Simulation summary

ordered In₁.₅Ga₀.₅O₃ (space group Cmc2₁, #36), at 12 GPa | DFT-HSE06 | computed band gap: 2.6 eV
B3NP2 (space group Imm2), +2.4% uniaxial strain along [001] | DD-RSH-CAM | computed band gap: 1.6 eV
SrTl₂O₂ (space group R3̄m, #166) | HSE06+D3(BJ) | computed band gap: 2.4 eV
Zr₂FeGe (space group P2₁/m, #11) | DFT-HSE06 (remark: doubtful: it relaxed to a cell whose proportions differ from the given one's by over 8%) | computed band gap: 0.0 eV
Cu₂ZnGeS₂Se₂ (space group Fmm2, #42), using the Cu₂ZnSiS₂Se₂ cell parameters | OFR2 | computed band gap: 0.3 eV [observed: Cu2ZnGeS2Se2 (alloy, I-4): band gap 1.69 eV (film, external quantum efficiency edge)]
AuInTe₄ (space group C2/m, #12) | DFT-HSE06 | computed band gap: 0.0 eV
Sr₂GeO₄ (space group P2₁/m, #11) | r2SCAN+D3(BJ) | computed band gap: 4.5 eV
ordered Sc₀.₇₅Al₀.₂₅N (space group C2/m, #12) | vdW-DF2 | computed band gap: 0.5 eV